First-principles data

Formula	Space group	observed	Theory	Average volume per atom [Å³/atom]
CsKCd2BiSb	No. 156	-	r²SCAN+rVV10	37.5
LaIr2Zn2	No. 123	-	r2SCAN meta-GGA	18.9
Ti4NiIr3	No. 139	-	r2SCAN meta-GGA	14.5
Ce3ZrO7	Cmcm	-	r²SCAN+U	14.7
PdAu2Al6	No. 71	-	r2SCAN meta-GGA	17.8
Ti2Co5ZnB2	No. 127	-	r2SCAN meta-GGA	10.4
BiSnSe2I	No. 11	-	r²SCAN+rVV10	37.5
Ca2Cu2Ga	No. 71	-	r2SCAN meta-GGA	20.5
NaFeF4	No. 14	volume 12.99 Å³/atom (diffraction)	r²SCAN+U	12.8
TaNiRh	P63/mmc	-	r2SCAN meta-GGA	13.8
Cs4ZnGe2O7	No. 2	-	r2SCAN meta-GGA	22.3
GdBiOSe2	No. 129	-	r²SCAN+rVV10	23.6
Y2SeS	No. 160	-	r2SCAN meta-GGA	22.7
Tl2Pb(TeO3)2	No. 166	-	r²SCAN+rVV10	19.7
La2CoCuN	No. 123	-	r2SCAN meta-GGA	19.8
CaMgSi2P4	I-4	-	r2SCAN meta-GGA	21.2